First-principles data

PBE+D3(BJ) run on SiGeN2F2 [Cmmm, no. 65] finished: volume = 10.2 Å³ per atom
PBE run on Pd6SiGe2 [P-6] finished: volume = 15.2 Å³ per atom
r2SCAN run on NaNi5O6 [C2/m, no. 12] finished: net magnetic moment = 0.75 μB per atom
LDA run on 3C-silicon carbide [F-43m, no. 216] (remark: doubtful: it includes the strain energy of another functional's geometry) finished: energy relative to the P3m1 structure = 0.93 meV/atom
PBEsol run on Ba2RuNbO6 [P4/mmm, no. 123], -1.5% biaxial strain in the (110) plane finished: lattice constant a = 4.043 Å, lattice constant c = 7.890 Å, density = 7.274 g/cm³, mean distance to the nearest neighbour = 2.139 Å, shortest distance from O to its first shell of neighbours = 1.938 Å, longest distance from O to its first shell of neighbours = 2.021 Å
SevenNet-0 (machine-learned potential) run on Cu5Ta3 [P-6m2, no. 187] finished: formation energy = 0.28 eV per atom
PBE run on AsSi2TaO8 [I-4m2] finished: hole mass (harmonic mean over directions) = 0.559 m_e
r2SCAN run on B2 TiPt [Pm-3m, no. 221] finished: volume = 15.8 Å³ per atom [expt.: volume = 16.26 Å³/atom (diffraction)]
LDA run on NaBiTi2O6 [P4mm] (remark: doubtful) finished: mean electron effective mass = 0.89 electron masses
r2SCAN run on Ti3CrN4 [C2/m, no. 12] finished: density of states within about 0.2 eV of the Fermi level = 0.434 states/eV per atom, spin polarisation near the Fermi level = 0.27 %, largest spin moment on one atom = 1.982 μB
PBEsol run on palladium monosilicide [Pnma, no. 62], on the lattice of PdGe finished: density of states within about 0.2 eV of the Fermi level = 0.259 states/eV per atom
mBJ run on ZrSiC2 [P63mc] finished: hole mass (harmonic mean over directions) = 0.349 m_e